Simulation summary

Compound	Space group	System	measured	Method	Remark	Result
Hf₃Se₅S	P31m, no. 157	-	-	rev-vdW-DF2	-	formation energy -1.48 eV/atom
CdNiO2	P3m1	(11-20) surface, 9.8 Å film	-	DFT (LDA)	-	mean distance to the nearest neighbour 1.917 Å; distance between the film's outermost nuclei 8.786 Å; shortest distance between two atoms 1.785 Å
Bi4S3Se3	Pm	sheet, 1 layer	-	rVV10	-	theoretical band gap 1.00 eV
GeSi3	R3m	-	-	HSE06@PBE	-	theoretical band gap 1.07 eV
ordered Ta₀.₅Nb₀.₅N	P321, no. 150	-	-	MACE-MPA-0 (machine-learned potential)	-	shear modulus (Hill average) 96.57 GPa; Young's modulus (Hill average) 265.6 GPa; highest zone-centre vibration of the computed cell 541.0 cm⁻¹; energy of mixing from TaN and NbN in the P-62m structure -6.464 meV/atom
ordered Sn₀.₂₅Ge₀.₇₅	P6₃mc, no. 186	neutral point defect v_Ge (next to 3 Ge and 1 Sn), 32-site supercell	-	B3LYP	doubtful: the moment doesn't fit the electron count, so bands are partly filled on this k-mesh	theoretical gap between filled and empty levels 0.000 eV; net spin moment of the cell 0.500 μB; largest spin moment on one atom 0.069 μB
MgO	Fm-3m	-	bulk modulus = 160.3 GPa (isothermal)	rigid-ion Morse (force field)	-	bulk modulus 169 GPa
3R-MoSSe	R3m, no. 160	two-dimensional crystal, number of layers: 3	MoSSe (P3m1): optical gap = 1.68 eV (film, 1 layer, photoluminescence)	DFT-HSE06	-	theoretical band gap 0.53 eV
Rh₃Si₂	P3̄m1, no. 164	-	-	r2SCAN+rVV10	-	density of states within about 0.4 eV of the Fermi level 0.219 states/eV per atom
ordered In₀.₅Ga₀.₂₅Al₀.₂₅Sb	P3m1, no. 156	-	-	DFT-r2SCAN	doubtful: it includes the strain energy of another functional's geometry	formation energy -0.21 eV/atom
Ti₂GaSi	-	slab cut parallel to the (010) plane, thickness ≈ 10 Å, indices referred to the ordered cell, Ge substituted for the outermost Ga	-	DFT-PBE	-	work function 4.06 eV
ordered Ga₀.₅Al₀.₅P	P1, no. 1	point defect In_Ga (site 1 of 4), site fraction 1/8	-	DFT (LDA)	-	lattice constant a 3.857 Å; lattice constant b 8.602 Å; lattice constant c 10.19 Å; mean distance from the doped site to its 4 nearest neighbours 2.486 Å; change in volume per atom 1.492 %
Co₈IrAg₂Cu	Pm, no. 6	-	-	DFT-PBEsol	-	volume 11.9 Å³/atom
L10 AuCu(110) surface	P4/mmm, no. 123	6.0 Å slab	-	RPBE	-	theoretical band gap 0.00 eV
ordered Sn₀.₁₂₅Ge₀.₁₂₅Si₀.₇₅O₂	C2, no. 5	-	-	rigid-ion Morse (force field)	-	bulk modulus 8 GPa
Pd	Fm-3m	-	-	PW91	doubtful	density of states within about 0.4 eV of the Fermi level 1.673 states/eV per atom
zinc-blende ZnSe(110) surface	F4̄3m, no. 216	6.1 Å slab	electron affinity = 4.12 eV ((110) face, photoemission ionisation energy minus band gap)	HSE06@PBE	-	electron affinity 3.58 eV
In₃Te₂S	-	two-dimensional crystal	-	r2SCAN+D4	doubtful	ionization potential 5.70 eV
BN	-	Se substituting for N in a sheet, 1 in 16	-	PBE0@PBE	doubtful	ionization potential 3.63 eV
2H-Si₀.₅Ge₀.₅(112̄0) surface	-	3.9 Å layer with hydrogen surface passivation	-	DFT (LDA)	-	ionization potential 5.41 eV
Hf₂Mo₂C₃	R3m, no. 160	point defect W_Mo (3-fold site), site fraction 1/8	-	DFT-PBEsol	-	substitution energy 0.16 eV
Hg₂MgSeTe₂(100) surface	I4̄m2, no. 119	6.9 Å slab	-	DFT-HSE06	-	theoretical band gap 1.52 eV
zinc-blende AlAs(110) surface	F4̄3m, no. 216	6.0 Å slab	AlAs (F-43m): ionisation energy = 6 eV	DFT-PBEsol	-	ionization potential 5.38 eV
ordered Ge₀.₅Si₀.₅O₂(100) surface	Pmn2₁, no. 31	8.4 Å slab	-	DFT-PBE	-	ionization potential 6.84 eV
TiSnSe₄	P3̄m1, no. 164	neutral point defect Hᵢ, 24-site supercell	-	PBE+D3(BJ)	-	density of states within about 0.4 eV of the Fermi level 0.269 states/eV per atom
CaBi₂(001) surface	Cmcm, no. 63	9.0 Å slab	-	DFT-PBE	-	work function 3.59 eV
PtSeTe	Cm	(010) surface, 3.9 Å film	-	rev-vdW-DF2	doubtful: it includes the strain energy of another functional's geometry	surface energy 0.74 J/m2
orthorhombic NiGe	Pnma	-	-	RPBE	-	density of states within about 0.4 eV of the Fermi level 0.361 states/eV per atom
B2 RuTi	Pm-3m	-	formation enthalpy = -154 kJ/mol (by calorimetry)	BLYP	doubtful: it includes the strain energy of another functional's geometry	formation energy -0.71 eV/atom
AlCl₃	C2/m, no. 12	two-dimensional crystal, number of layers: 2	-	PBE+D3(BJ)	-	mean distance to the nearest neighbour 2.332 Å; height between the outermost atoms 8.568 Å; mean spacing of the layers 5.898 Å
ordered Ba₀.₅Sr₀.₅NbO₃	I4/mmm, no. 139	point defect N_O, site fraction 1/18	-	LAK	-	density of states within about 0.4 eV of the Fermi level 0.229 states/eV per atom
AgAlTe2	R-3m	Sb substituting for Te, 1 in 14	-	DFT (LDA)	-	density of states within about 0.4 eV of the Fermi level 0.368 states/eV per atom